With DFT-PBEsol, we obtain for monoclinic CaTiCl5 (C2/c) (+1.5% uniaxial strain along [001]) a net spin moment of 0.14 Bohr magnetons per atom.

Calculations on HfVSe4 (Cmmm) with WC yield a net spin moment of 0.18 Bohr magnetons per atom.

Calculations on SrMnV2O8 (P21/m) with PBE+U yield a net spin moment of 0.25 Bohr magnetons per atom.

Calculations on cubic Ni (Fm-3m) with DFT (LDA) yield a net spin moment of 0.61 Bohr magnetons per atom. Measurements on it find a saturation moment per atom of 0.616 μB (extrapolated to 0 K).

Calculations on rhombohedral MnZnTi2O6 (R3) (+0.75% shear strain between [1-100] and [11-20]) with DFT-PBE yield a net spin moment of 0.50 Bohr magnetons per atom.

With DFT-PBEsol, we obtain for orthorhombic Fe3CoB4 (Imm2) a net spin moment of 0.51 Bohr magnetons per atom.

With DFT-PBEsol, we obtain for monoclinic TiV2NbO8 (Pm) (+2% biaxial strain in the (010) plane, other dimensions held) a net spin moment of 0.25 Bohr magnetons per atom.

Calculations on cubic CrFeCoCd (F-43m) with DFT (r2SCAN) yield a net spin moment of 1.96 Bohr magnetons per atom.

With DFT-PBE, we obtain for La2MnSiO6 (P-1) (remark: not the ground state) a net spin moment of 0.50 Bohr magnetons per atom.

Calculations on tetragonal Sr2TiMnO6 (P4/mmm) (at 8 GPa) with DFT-PBE (remark: not the ground state) yield a net spin moment of 0.30 Bohr magnetons per atom.

With DFT (r2SCAN), we obtain for monoclinic V3MnAu4O12 (Cm) a net spin moment of 0.25 Bohr magnetons per atom.

Calculations on monoclinic GdBi3Fe4O12 (Pm) with PBE+U yield a net spin moment of 0.35 Bohr magnetons per atom.

Calculations on cubic CuSO4 (F-43m) with DFT-PBE yield a net spin moment of 0.17 Bohr magnetons per atom.

Calculations on orthorhombic VNbO4 (Cmmm) with DFT (r2SCAN) yield a net spin moment of 0.32 Bohr magnetons per atom.

With revTPSS, we obtain for Fe3MnPt3Ni (P2/m) a net spin moment of 1.76 Bohr magnetons per atom.

With DFT-PBEsol, we obtain for tetragonal Pr2CuS4 (I4/mmm) (at 2 GPa) a net spin moment of 0.54 Bohr magnetons per atom.

Calculations on tetrataenite (NiFe) with DFT (LDA) yield a net spin moment of 1.46 Bohr magnetons per atom. Experiment gives Fe0.5Ni0.5 (alloy, Fm-3m) a saturation moment per atom of 1.56 μB (single crystal, 300 K, disordered, volume magnetization).

With DFT-PBE, we obtain for cubic Fe5Mo3 (Im-3m) a net spin moment of 1.19 Bohr magnetons per atom.

With DFT-PBE, we obtain for tetragonal CsRbMnCl4 (I4mm) (spins ferromagnetic) a net spin moment of 0.71 Bohr magnetons per atom.

With DFT-PBEsol, we obtain for trigonal FeCoNi (P3m1) a net spin moment of 1.55 Bohr magnetons per atom. In experiments on Fe0.333Co0.333Ni0.333 (alloy, Fm-3m), the saturation moment per atom is 1.702 μB (5 K, SQUID magnetometry).

With DFT-PBEsol, we obtain for orthorhombic BaCoSO (Cmcm) (+2.25% uniaxial strain along [010], other dimensions held) a net spin moment of 0.72 Bohr magnetons per atom.

With DFT-PBEsol, we obtain for hexagonal ordered Ba1.5Sr1.5MnN3 (P-6) (+1.5% biaxial strain in the (0001) plane) a net spin moment of 0.15 Bohr magnetons per atom.

Calculations on trigonal CrPCl (P3m1) (on the lattice of CrAsCl) with rev-vdW-DF2 yield a net spin moment of 0.67 Bohr magnetons per atom.

Calculations on NiAs-type CrSb (started as P63/mmc) with DFT-PBE (remark: doubtful: a reported test of magnetic order or of stability may not show what is said of it) yield a net spin moment of 1.40 Bohr magnetons per atom.